Calculated properties

- PbCdTe2 [R3m], sheet, 2L: r2SCAN+D3(BJ) calculated smallest direct gap 1.149 eV
- rock-salt zinc monoxide, (001) face, d_slab = 12.8 Å: r2SCAN calculated smallest direct gap 2.884 eV [experimental value: bulk ZnO (P63mc): band gap 3.37 eV (300 K)]
- Ca4P2O [I4/mmm], (100) face, d_slab = 6.7 Å: HSE06 (remark: doubtful: the step to a band edge, which was taken from another method's bands, may not hold here) calculated smallest direct gap 0.189 eV
- Bi3SbTe6 [Pm], sheet, 1 layer: HSE06 calculated smallest direct gap 1.550 eV
- RbLaCl4 [R-3m]: PBE+D3(BJ) calculated smallest direct gap 4.062 eV
- KCaCO3F, (11-20) film, ≈8 Å thick, O → Se substitution at the outermost O sites: PBE+D4 calculated smallest direct gap 2.797 eV
- ordered InSe0.5S0.5 [P6_3mc]: PBE+D3(BJ) calculated smallest direct gap 0.589 eV
- cristobalite silicon(IV) oxide [P4_12_12], (001) face, d_slab = 6.9 Å: PBE calculated smallest direct gap 3.763 eV [experimental value: bulk SiO2 (P42/mnm): optical gap 8.75 eV (single crystal, 290 K, optical absorption threshold)]